First-principles data

Formula & Space group & System & Method & Result & observed \\
\hline
Mo1 Ta2 W2 & Fmm2 & - & EAM (force field) & cell volume per atom 16.6 Å3/atom & - \\
WMoS2Se2 & Pm & sheet, 1 layer & PET-OMAD-S+D3(BJ) (machine-learned potential) & formation energy per atom -0.68 eV atom⁻¹ & - \\
Cu1 Li2 Mo1 O8 W1 & P1 & neutral Li vacancy defect (site 2 of 2), calculated in a cell of 26 atoms & r2SCAN & total spin magnetic moment of the cell 3 μ_B; largest on-site spin moment 0.925 μ_B & - \\
γ-TaNO & - & (100) face, t$_{film}$ = 6.2 Å & PBEsol & theoretical energy gap 2.35 eV & bulk TaNO (C2/m): optical gap = 2.15 eV (roughly, at an unstated temperature) \\